{"compound": "In3AlP3As", "space_group": "Cm", "method": "HISS", "calculated band-gap energy [eV]": 2.04}
{"compound": "Hf3SSe4Te", "space_group": "P3m1", "system": "+1% strain along the [11-20] axis, no transverse cell relaxation", "method": "LAK", "average DOS within approximately ±0.2 eV of the Fermi level [states/eV per atom]": 0.135}
{"compound": "MnCrCaP2", "space_group": "I-4m2", "method": "HSE", "remark": "doubtful: it relaxed to a cell whose proportions differ from the given one's by over 8%", "calculated band-gap energy [eV]": 0.00}
{"compound": "ordered NbRhSb0.25P0.75", "space_group": "P-43m", "method": "r2SCAN+rVV10", "average DOS within approximately ±0.4 eV of the Fermi level [states/eV per atom]": 0.819}
{"compound": "In2LuAlSe4S2", "space_group": "P1", "method": "MACE-MPA-0+D3(BJ) (machine-learned potential)", "formation energy [eV per atom]": -0.97}
{"compound": "ordered MgSe0.5S0.5", "space_group": "P4/nmm", "system": "2:2 superlattice", "method": "DD-RSH-CAM", "calculated band-gap energy [eV]": 3.43}
{"compound": "CdK2Te2", "space_group": "Ibam", "method": "r²SCAN", "density ρ [g/cm3]": 3.841, "nearest-neighbor distance averaged over all atoms [Å]": 3.136, "a [Å]": 7.493, "lattice parameter b [Å]": 14.29, "unit-cell edge length c [Å]": 7.202, "mean bond length between the K site and its 8 nearest neighbours [Å]": 3.677}
{"compound": "LaCuGe3", "space_group": "I4mm", "method": "GGA-PBEsol", "c-axis resistivity–mean free path product [10⁻¹⁶ Ω m²]": 40.56}
{"compound": "Sc2H2IBr3", "space_group": "P3m1", "method": "r2SCAN+D3(BJ)", "V/N [Å3/atom]": 20.4}
{"compound": "AgYSe2", "space_group": "P3m1", "method": "GGA-PBEsol", "formation energy [eV per atom]": -1.20}
{"compound": "gray arsenic", "space_group": "R-3m", "system": "under uniaxial strain of -1% in the [11-20] direction", "method": "r2SCAN+D3(BJ)", "mean ε_trans [%]": 0.541}
{"compound": "BiSb3S4Te2", "space_group": "Cm", "system": "under uniaxial strain of +1% in the [010] direction", "method": "rVV10", "lowest zone-centre optic mode frequency (negative when imaginary) [cm^-1]": -25.44}
{"compound": "Pt2LaAs2", "space_group": "I4/mmm", "method": "GGA-PBEsol", "bulk modulus [GPa]": 137}
{"compound": "Al3P2As", "space_group": "I-4m2", "system": "P = 1 GPa", "method": "DD-RSH-CAM", "calculated smallest direct gap [eV]": 2.680}
{"compound": "MnP-type nickel monogermanide", "system": "biaxially strained by -0.8% in the (010) plane", "method": "r²SCAN", "longest Ge bond length in the first coordination shell [Å]": 2.479, "ε_⊥ (normal to the (010) plane) [%]": 0.941}
{"compound": "Li2PbGeTe4", "space_group": "I-42m", "method": "vdW-DF3-opt2", "formation energy [eV per atom]": -0.48}
{"compound": "FeSr2O2F2", "space_group": "I4/mmm", "method": "HSE", "elastic stiffness coefficient c44 [GPa]": 37.45, "largest local magnetic moment (spin contribution) [Bohr magnetons]": 3.570, "Poisson's ratio (Voigt–Reuss–Hill average)": 0.282, "longitudinal sound speed in the polycrystalline material [km/s]": 5.787, "polycrystalline shear wave velocity [km/s]": 3.190, "Θ_D (elastic) [K]": 430.1}
{"compound": "AlP", "space_group": "P42/mnm", "system": "+1.5% biaxial strain in the (100) plane", "observed": "unstrained AlP (F-43m): smallest direct gap = 3.62 eV (experimental value from Madelung's handbook)", "method": "RS-DDH", "calculated smallest direct gap [eV]": 2.353}
{"compound": "SnNa2H6", "space_group": "Fm-3m", "method": "GGA-PBEsol", "V/N [Å3/atom]": 11.8}
{"compound": "Au4Ti", "space_group": "I4/mmm", "method": "vdW-DF-cx", "remark": "doubtful: it relaxed to a cell whose proportions differ from the given one's by over 8%", "V/N [Å3/atom]": 18.3}
{"compound": "ordered KBr0.75Cl0.25", "space_group": "Imm2", "method": "HSE", "calculated band-gap energy [eV]": 5.36}
{"compound": "ordered LuAl0.5Ga0.5N2", "space_group": "C2/m", "method": "GGA-PBEsol", "polycrystalline shear wave velocity [km/s]": 3.231, "Θ_D (elastic) [K]": 482.9}
{"compound": "Al3P2Sb", "space_group": "I-4m2", "method": "GW (G0W0@r2SCAN)", "calculated band-gap energy [eV]": 1.76}
{"compound": "GaAgSe2O8", "space_group": "C2/m", "system": "at the lattice parameters of AgAlSe2O8", "method": "WC", "calculated band-gap energy [eV]": 1.45}